| Compound | Symmetry | Case | Method | Remark | net magnetization [μB/atom] | measured |
|---|---|---|---|---|---|---|
| VZrS₄ | P6̄m2 | - | PBE+D3(BJ) | - | 0.13 | - |
| Al₂Cr₃Ta₅C₆ | P3m1 | +1.5% biaxial strain in the (0001) plane | PBE | doubtful | 0.32 | - |
| FeRb₄SbCl₁₂ | P4/mmm | -2% biaxial strain in the (001) plane | PBE | - | 0.28 | - |
| Cu₂NiCo₂ | Imm2 | +1% biaxial strain in the (010) plane, other dimensions held | PBEsol | - | 0.77 | - |
| MnBe₃RbF₉ | P6̄c2 | - | PBE+U | - | 0.36 | - |
| NiPS₄ | C2/m | - | rVV10 | - | 0.15 | - |
| NbVS₄ | - | sheet, +2% uniaxial strain along a shortest lattice vector | PBE | - | 0.29 | - |
| Cu3Au-type Pt₃V | - | - | r²SCAN | - | 0.35 | saturation moment per atom 0.025 μB (4.2 K, high-field magnetization to 150 kOe) |
| PtFe | R3̄m | - | PBE | - | 1.57 | PtFe (L1_0, P4/mmm): saturation moment per atom 1.7 μB (approximate value, magnetometry) |
| RuZrSr₂O₆ | I4/m | -2.4% biaxial strain in the (100) plane | PBEsol | - | 0.20 | - |
| FeSrCO₂ | P4/mmm | -4.5% uniaxial strain along [001] | WC | - | 0.32 | - |
| Cs2AgFeCl6 | P4/mmm | - | PBEsol | - | 0.45 | - |
| Mn3Ge | Pm-3n | +1% uniaxial strain along [001] | PBEsol | - | 0.57 | unstrained Mn3Ge (D0_22, I4/mmm): saturation moment per atom 0.23 μB (298 K, composition Mn3.4Ge) |
| Pd₃CoFe₃ | I4mm | - | r²SCAN | - | 1.68 | - |
| NiCoFe₂ | P4/mmm | -0.5% biaxial strain in the (001) plane | LDA | - | 1.14 | - |
| Ni₃Pd₂Co | Amm2 | - | LDA | - | 0.73 | - |
| RhMnSb₆ | C2/m | - | LDA | - | 0.25 | - |
| Mn2BiCl | P3m1 | at 1.5 GPa | PBE | - | 0.00 | - |
| SnRuSr₂O₆ | C2/m | -1% biaxial strain in the (100) plane | PBE | - | 0.20 | - |
| Mo2Fe2N | P4/mmm | - | PBEsol | - | 0.19 | - |
| V₂TiHfO₈ | Pm | -2% biaxial strain in the (001) plane | PBEsol | - | 0.17 | - |
| V₂LiO₄ | P2₁/m | - | PBE | - | 0.43 | - |
| B20 MnSi | P213 | +0.8% uniaxial strain along [111] | r²SCAN | doubtful: the run may have ended in a false, metastable or unconverged electronic or spin state | 0.95 | unstrained MnSi (cubic B20, P213): saturation moment per atom 0.2 μB (single crystal, SQUID magnetometry) |
| MnCd₃MgO₆ | R3̄c | - | PBE+U | - | 0.00 | - |